PBEsol+DMFT predicts that NbSr2O4 [I4/mmm, No. 139] has a maximum long-time d-shell magnetic moment in the paramagnetic phase of 0.366 μ_B, a largest equal-time local magnetic moment of any d shell of 1.492 μ_B and a mass enhancement m*/m of 1.402.
rVV10 predicts that ordered Zr0.5Ti0.5Se2Br2 [C2, No. 5] (same cell size and shape as ZrTiS4Br4) has a minimum optical phonon frequency ω_min at the Γ point (imaginary modes negative) of 57.69 cm⁻¹.
DFT (PBEsol) predicts that Al2ZnTa [I4/mmm, No. 139] has an electrical resistivity at 300 K of 17 micro-ohm cm.
HSE06 hybrid DFT predicts that CuAgHgSnS4 [I-4] has an atomic volume of 23 A^3/atom.
r2SCAN meta-GGA predicts that GaAl2Zn6V3 [C2/m, No. 12] (pressurized to 4 GPa) has a density of states within about 0.4 eV of the Fermi energy of 0.321 states/eV per atom.
PBEsol+DMFT gives V2WTaGe2 [P4mm, No. 99] a maximum long-time d-shell magnetic moment in the paramagnetic phase of 0.146 μ_B, a largest equal-time local magnetic moment of any d shell of 1.804 μ_B and a mass enhancement m*/m of 1.128.
optB88-vdW gives LiScBr4 [P2/m] an atomic volume of 27 A^3/atom.
PET-OMAD-S (machine-learned potential) predicts that Hf2Pt2AlSb [I-42d] has a bulk modulus of 145 GPa.
When unstrained GaS (P63/mmc) is measured, the volume is 21.57 Å³/atom (diffraction). r2SCAN+D3(BJ) predicts that GaS [R-3m, No. 166] (-1% axial strain in the [0001] direction) has an atomic volume of 21 A^3/atom.
DD-RSH-CAM predicts that IrLiRb2I4Br2 [C2/m, No. 12] has a computed band gap of 3.8 eV.
LAK gives LaFrS2 [P63/mmc, No. 194] (same cell size and shape as FrLuS2) a computed minimum direct energy gap of 2.740 eV.
rVV10 gives IrSF [P3m1, No. 156] a minimum optical phonon frequency ω_min at the Γ point (imaginary modes negative) of 221.9 cm⁻¹.